Computed values

PET-OMat-S (machine-learned potential) predicts that Nb6MnAl in Pm-3, No. 200 (remark: without LO-TO splitting) has a highest Γ-point phonon frequency of 305 cm⁻¹. hybrid DFT (HSE06) gives Ru2NiCu2Al5 in Cm, No. 8 a calculated electronic band gap of 0.00 eV. MACE-MPA-0 (machine-learned potential) predicts that ZrGaAl2 in P4/mmm, No. 123 has an enthalpy of formation of -0.48 eV/atom. DFT (PBEsol) gives MnCoP in P4/nmm, No. 129 a volume of 11.0 Å3/atom. As measured, MnCoP (Pnma) has a volume of 11.68 Å³/atom (diffraction). MACE-MPA-0 (machine-learned potential) predicts that Sc2AuIn8 in P4/mmm, No. 123 has a bulk modulus B_0 of 61 GPa. PBEsol+D3(BJ) predicts that CuInSbSe4 in Imma, No. 74 (remark: doubtful: it includes the strain energy of another functional's geometry) has an enthalpy of formation of -0.24 eV/atom. hybrid DFT (HSE06) predicts that CrB-type MnB has a calculated electronic band gap of 0.00 eV. In the lab, MnB (Pnma) shows a band gap of 0 eV (a metal, no gap). MACE-MPA-0 (machine-learned potential) predicts that MgC4O4 in I41/amd, No. 141 (remark: without LO-TO splitting) has a highest Γ-point phonon frequency of 2239 cm⁻¹. DFT (PBEsol) predicts that Mn2Ag2AsS6 in C2/m, No. 12 (treated as non-magnetic) has a near-Fermi-level density of states (DOS, window half-width ≈ 0.4 eV) of 0.526 states/eV per atom and an energy difference ΔE with respect to the ferromagnetically initialised state of 77.80 meV per Mn atom. hybrid DFT (HSE06) gives Na4AlGaF10 in C2/m, No. 12 (sheared by +5.4% between the [100] and [010] axes) a strong-absorption edge at α = 10 × 10⁴ cm⁻¹ of 9.255 eV, a reflectance at 589 nm of 1.813 %, a n at 589 nm of 1.311, an imaginary refractive index (589 nm) of 0.000, a n at 193 nm of 1.364 and an imaginary refractive index (193 nm) of 0.000. DFT (PBEsol) gives LuNdO2 in R-3m, No. 166 a D_calc of 10.55 g/cc, a mean nearest-neighbour distance of 2.337 Å, a unit-cell parameter a of 3.337 Å, a c lattice constant of 17.20 Å and an average distance from the Lu site to its 6 nearest neighbors of 2.265 Å. DFT (r2SCAN) gives AuPF6 in Fm-3m, No. 225 an enthalpy of formation of -2.12 eV/atom. MACE-MPA-0 (machine-learned potential) gives VSiC2 in P3m1, No. 156 (uniaxial strain ε = +0.5% along [11-20]) a volume of 11.1 Å3/atom. DFT (r2SCAN) predicts that Hf3Ir4Si4 in Immm, No. 71 has a volume of 15.6 Å3/atom. DFT (r2SCAN) predicts that Na2AgTlF6 in R3, No. 146 (P = 7.5 GPa) (remark: doubtful) has a harmonic mean of the directional hole effective masses of 8.307 m₀. hybrid DFT (HSE06) predicts that Cd3SbBr3 in Pm-3m, No. 221 (under biaxial strain of -1.2% in the (111) plane) has a near-Fermi-level density of states (DOS, window half-width ≈ 0.2 eV) of 0.080 states/eV per atom. DFT (r2SCAN) gives Ca2SbTaO6 in R-3, No. 148 (P = 6 GPa) a unit-cell parameter a of 5.767 Å, a c lattice constant of 13.62 Å, a D_calc of 6.084 g/cc, a mean nearest-neighbour distance of 2.068 Å and an average distance from the Ca site to its 9 nearest neighbors of 2.681 Å. WC gives Pt5NiAg4 in P4/mmm a net spin moment of 0.14 μB/atom. DFT (r2SCAN) predicts that YCd2Al2 in I4/mmm, No. 139 has a D_calc of 5.666 g/cc, a mean nearest-neighbour distance of 2.799 Å, a unit-cell parameter a of 4.236 Å, a c lattice constant of 12.01 Å and an average distance from the Cd site to its 5 nearest neighbors of 2.691 Å. hybrid DFT (HSE06) gives PbCl2-type CdF2 (under biaxial strain of +1% in the (010) plane) a longest center-to-vertex distance in the F coordination polyhedron of 2.351 Å and a relative change in the (010) interplanar spacing of -0.851 %. DFT (r2SCAN) predicts that Li9Mg2ZnO3 in P-3m1 has a near-Fermi-level density of states (DOS, window half-width ≈ 0.4 eV) of 0.385 states/eV per atom. DFT (LDA) gives Ir4In3Sn3 in P2/m, No. 10 (remark: doubtful: it includes the strain energy of another functional's geometry) an enthalpy of formation of -0.21 eV/atom. DFT (PBEsol) predicts that Pt6GeSi2 in Fmmm, No. 69 (under biaxial strain of +1.6% in the (001) plane) has a volume of 16.1 Å3/atom. SevenNet-0 (machine-learned potential) predicts that Zr4TiO5 in C2/m has an enthalpy of formation of -2.47 eV/atom.